Compound  Symmetry  Theory  Remark  Result  measured
K₃TlF₄  No. 38  r²SCAN shifted to the HSE06 gap  -  refractive index along the a axis at 589 nm 1.63; refractive index nb at 589 nm 1.62; c-axis refractive index at 589 nm 1.62  -
K₂Zn₆O₇  No. 136  r2SCAN  -  pressure coefficient of the band gap dE_g/dP 18.4 meV/GPa; theoretical volume deformation potential of the band gap aV -1.83 eV; theoretical change in the smallest direct energy gap per unit volumetric strain -1.83 eV; bulk modulus 99.4 GPa  -
Y4AuC2  Cmcm  r2SCAN  -  average Bader volume of Y 16.6 Å³; average Bader volume of Au 36.4 Å³; average Bader volume of C 21.6 Å³  -
Hf7As2P2  Imm2  r2SCAN  -  Hf 5d PDOS at EF (states/eV/Hf atom) 0.70; As 4s PDOS at EF (states/eV/As atom) 0.009; As 4p PDOS at EF (states/eV/As atom) 0.099; P 3p PDOS at EF (states/eV/P atom) 0.082  -
La₂Pd₄AgSn₃  No. 115  r2SCAN  -  average Bader volume of La 23.5 Å³; average Bader volume of Pd 22.4 Å³; average Bader volume of Ag 20.2 Å³; average Bader volume of Sn 22.5 Å³  -
NiPt₅Sb  No. 123  r²SCAN+SOC  -  magnetocrystalline anisotropy constant 0.27 MJ/m³; magnetic anisotropy energy (MAE) 0.19 meV per magnetic atom  -
V₂Zn₃  No. 139  r2SCAN  -  magnetic moment per atom 0.00 μB per atom  -
Ba2SrPt7B2  R-3m  r2SCAN  metallic, and in good metals electrons carry most of the heat  Pugh's ductility index (B/G) 2.41; speed of sound (longitudinal) 3.85 km s⁻¹; S-wave velocity VS 1.99 km s⁻¹; average sound speed v_avg 2.23 km s⁻¹; Debye temperature (ΘD) 253 K; κph,min 0.63 W m⁻¹ K⁻¹  -
Na3Tb2TmS6  C2/m  r2SCAN  -  conduction-band effective mass along b 0.49 mₑ; electron effective mass along a 0.49 mₑ; electron effective mass perpendicular to the ab plane 0.72 mₑ  -
ScTiRh₂  No. 123  r2SCAN  -  ρλ along the worst axis 14.5 ×10⁻¹⁶ Ω m²  -
ordered ThTa₀.₅Nb₀.₅N₃  No. 14  HSE06  -  theoretical bandgap energy 1.32 eV  -
K₂U(BO₃)₂  No. 166  r²SCAN+U  -  2p-projected electron count per B site in the occupied bands 1.0; occupied B 2p band center relative to the valence band maximum -6.20 eV; 2p-projected electron count per O site in the occupied bands 4.9; occupied O 2p band center relative to the valence band maximum -4.58 eV  -
Rb₃CeBi₂Se₆  No. 12  r²SCAN+rVV10  -  shortest Bi–Se distance 2.97 Å; shortest Ce–Se distance 3.00 Å; shortest Rb–Se distance 3.40 Å  -
Pd₆Cu₅P  No. 71  r2SCAN  -  average Bader volume of Pd 15.2 Å³; average Bader volume of Cu 11.2 Å³; average Bader volume of P 12.1 Å³  -
potassium peroxychromate (K₃Cr(O₂)₄)  No. 121  r²SCAN shifted to the HSE06 gap  -  n⊥c (λ = 589 nm) 1.80; c-axis refractive index at 589 nm 1.83  refractive index = 1.774 (powder, at 589 nm, in the basal plane, grain immersion in white light), refractive index = 1.73 (powder, at 589 nm, along c, grain immersion in white light)
ordered Ba₀.₇₅Sr₀.₂₅I₂  No. 139  r²SCAN+rVV10  -  shortest Sr–I distance 3.49 Å; shortest Ba–I distance 3.56 Å  -
KNaAg2I4  I222  r²SCAN+rVV10  -  ΔEf -0.86 eV atom⁻¹  -
CrRhPt₂  No. 123  r2SCAN  -  average QTAIM charge of Cr 1.14 e; average QTAIM charge of Rh -0.09 e; average QTAIM charge of Pt -0.52 e  -
Ca₂NiSn₃  No. 8  r2SCAN  -  shortest Ni–Sn distance 2.52 Å; shortest Ca–Ni distance 3.14 Å; shortest Ca–Sn distance 3.21 Å  -
KPdF₆  No. 166  r2SCAN  -  second-order elastic constant C11 46.9 GPa; second-order elastic constant C12 20.8 GPa; second-order elastic constant C13 10.8 GPa; second-order elastic constant C33 48.0 GPa; second-order elastic constant C44 7.5 GPa; second-order elastic constant C14 -1.7 GPa  -
BaAg2SiSe2S2  C2  r²SCAN+rVV10  -  shear modulus 18.5 GPa; tensile modulus 49.1 GPa; Poisson coefficient 0.33; density 5.17 g/cm3; bulk modulus 43.5 GPa; elastic anisotropy index Aᵁ 0.63  -
RbLi₂InCl₆  No. 148  r²SCAN+rVV10  -  occupied Cl 3p band center relative to the valence band maximum -1.04 eV  -
PdAg₂Zn₅  No. 139  r2SCAN  -  spectral extent of optical hyperbolicity 0.00 eV; average interband contribution to Im(ε) in the 800–2500 nm range 22  -
NaBa₃NpO₆  No. 167  r2SCAN  -  volume 17.8 Å3/atom  -